Calculated properties

## MoW in Imma
PBEsol results
average volume per atom: 15.5 A^3/atom

## Al5PAs4 in R3m
PBEsol results
average volume per atom: 22.4 A^3/atom

## In2NAs in P-4m2
PET-OMat-S (machine-learned potential) results
average volume per atom: 22.1 A^3/atom

## Y4AsPS3 in P-6m2
LDA results
average volume per atom: 23.5 A^3/atom

## potassium aluminum tetrafluoride (KAlF4) in I-4m2
PBE+D3(BJ) results
average volume per atom: 15.4 A^3/atom
measured: KAlF4 (P4/mbm): volume 13.06 Å³/atom (diffraction)

## Zn2SSe in P6_3mc
Stillinger-Weber (force field) results
average volume per atom: 21.4 A^3/atom

## D022 vanadium trialuminide in I4/mmm
PBE results
average volume per atom: 14.7 A^3/atom

## galena (PbS) in Fm-3m
PBEsol results
average volume per atom: 25.7 A^3/atom
measured: volume 25.98 Å³/atom (200 K, diffraction)

## HfSSe in P3m1
PET-OMAD-S+D3(BJ) (machine-learned potential) results
average volume per atom: 21.4 A^3/atom

## TiNbCo6 in P4/mmm
RPBE results
average volume per atom: 12.0 A^3/atom

## SnSi2C3 in P3m1
LDA results
average volume per atom: 11.7 A^3/atom

## 1T-hafnium disulphide in P-3m1
PBE+D3(BJ) results
average volume per atom: 21.6 A^3/atom

## ruthenarsenite (ruthenium monoarsenide)
PBEsol results
average volume per atom: 14.9 A^3/atom

## SnGeTe2 in P4/mmm
WC results
average volume per atom: 29.2 A^3/atom

## HfZr3O8 in I-42m
MACE-MPA-0 (machine-learned potential) results
average volume per atom: 11.7 A^3/atom

## zinc-blende cadmium(II) telluride in F-43m
PET-OMat-S+D3(BJ) (machine-learned potential) results
average volume per atom: 34.7 A^3/atom
measured: volume 34.01 Å³/atom (diffraction)

## Ge4Bi3SbTe10 in Pm
PBEsol results
remark: doubtful: the k-mesh, or the interpolation on it, may be too coarse
average volume per atom: 31.3 A^3/atom

## Sn3GeO4 in P21
rev-vdW-DF2 results
average volume per atom: 18.2 A^3/atom

## CdCaAsI in Pmm2
WC results
average volume per atom: 37.2 A^3/atom

## NbSb5O6 in I4/mmm
r2SCAN+rVV10 results
average volume per atom: 16.3 A^3/atom

## HfScN2 in P4/mmm
r2SCAN results
average volume per atom: 11.4 A^3/atom

## SnGeO4 in Pmn21
PBEsol results
average volume per atom: 10.8 A^3/atom

## In2AlSb3 in Pm
PBEsol results
average volume per atom: 32.7 A^3/atom

## InLiRb2Cl6 in Fm-3m
r2SCAN+D3(BJ) results
average volume per atom: 25.6 A^3/atom